Computed values

stannite Cu<sub>2</sub>MgSe<sub>4</sub>Sn was studied in r²SCAN+rVV10, where its D<sub>calc</sub> equals 5.13 g/cm^3, its ΔE vs. competing phases equals 29 meV atom⁻¹ and its cohesion energy equals 3.65 eV atom⁻¹. When it is measured, the density is 5.188 g/cm³ (tetragonal, directly measured density).

Within r2SCAN, YScO3 (Pnma) is found to have an electron density-of-states effective mass of 4.21 m_0, a density of states effective mass of holes m<sub>dh</sub> of 1.91 m_0, a smallest vertical gap to the next band up among states near the conduction band edge of 0.00 eV, a minimum directional electron effective mass of 1.79 m_0, a largest principal value of the conduction-band effective mass tensor of 5.06 m_0 and a magnitude of the exchange splitting of the conduction band edge of 0.00 eV.

Within r²SCAN+rVV10, orthorhombic perovskite TmRhO3 is found to have an atomic volume of 10.9 Å³/atom.

Cl<sub>5</sub>CoRb<sub>2</sub> (P4/mmm, no. 123) was studied in r²SCAN+U, where its modulus of elasticity in shear equals 8 GPa and its Young's modulus E equals 20 GPa.

Within perturbation theory (r²SCAN), cristobalite-like GeSe<sub>2</sub> (I-42d, no. 122) is found to have an ε<sub>inf</sub> specified in the AMSET settings of 6.9.

Within HSE06, CaGa<sub>2</sub>S<sub>4</sub> (P2<sub>1</sub>/c, no. 14) is found to have an atomic volume of 23.0 Å³/atom. When CaGa2S4 (P21/c) is measured, the volume is 22.55 Å³/atom (270 K, diffraction).

Within Boltzmann equation in r²SCAN, ZB AsGa is found to have a ratio of largest to smallest principal lattice thermal conductivity at room temperature from the phonon Boltzmann equation at the r²SCAN level of 1.00, a r2SCAN BTE phonon thermal conductivity κ<sub>ph</sub> in the direction of poorest heat conduction at room temperature of 44.30 W/(m K), a mean relative phonon linewidth at room temperature (r2SCAN) of 0.5 % and an average κ<sub>L</sub> at room temperature (BTE, r2SCAN) of 44.30 W/(m K). Measurements on it find a thermal conductivity of 0.46 W/(cm K) (high resistivity).

The (100) surface of YVO4 (I41/amd) was studied in r²SCAN+rVV10, where its E<sub>surf</sub> equals 0.79 J/m^2.

Within r²SCAN+rVV10, BBeLi (P2<sub>1</sub>/m, no. 11) is found to have a theoretical band gap E<sub>g</sub> of 0.00 eV.

LaSc3Te6 (P21/m) was studied in HSE06, where its net spin moment equals 0.00 μ_B/atom.

C14 Al<sub>2</sub>Zr was studied in r2SCAN, where its atomic volume equals 17.6 Å³/atom.

Within rev-vdW-DF2, SeTa<sub>3</sub> (P4/nmm, no. 129) is found to have an atomic volume of 18.7 Å³/atom.

Within Boltzmann equation in r²SCAN+rVV10, As<sub>4</sub>CdIn<sub>4</sub>Se (R3m, no. 160) is found to have a relative coherence contribution to the lattice thermal conductivity at room temperature (BTE, r2SCAN) of 1.40 %, a ratio of largest to smallest principal lattice thermal conductivity at room temperature from the phonon Boltzmann equation at the r²SCAN level of 1.31, a r2SCAN BTE phonon thermal conductivity κ<sub>ph</sub> in the direction of poorest heat conduction at room temperature of 7.99 W/(m K), an average relative linewidth ⟨Γ/ω⟩ at room temperature from the r2SCAN phonon Boltzmann equation of 1.38 % and an average lattice thermal conductivity at room temperature (r2SCAN+rVV10) of 9.65 W/(m K).

PbZrO4 (I41/a) was studied in r2SCAN, where its formation energy equals -2.31 eV atom⁻¹.

CaCd<sub>3</sub>Se<sub>4</sub> (I-42m, no. 121) was studied in r²SCAN+rVV10, where its κ<sub>ph</sub>,a (300 K, r2SCAN BTE) equals 1.97 W/(m K), its lattice thermal conductivity along the b axis at room temperature (BTE, r2SCAN) equals 1.97 W/(m K), its κ<sub>L</sub> along c at room temperature (r2SCAN-BTE) equals 1.88 W/(m K), its mean free path above which phonons carry half of the heat at room temperature (Boltzmann transport, r²SCAN) equals 31.3 nm, its isotropic average of the lattice thermal conductivity tensor at room temperature without isotopic disorder (phonon Boltzmann equation, r2SCAN meta-GGA) equals 1.95 W/(m K) and its fractional four-phonon contribution to the inverse lifetime of heat-carrying phonons at room temperature from Boltzmann transport theory at the r2SCAN level equals 25.2 %.

BiSb<sub>3</sub>Te<sub>6</sub> (R3m, no. 160) (temperature: 600, bands: hse06) was studied in Boltzmann transport at a constant relaxation time (r²SCAN's bands fitted to HSE06's, with spin-orbit coupling), where its intrinsic (undoped) thermoelectric power at 600 K equals 113 uV/K.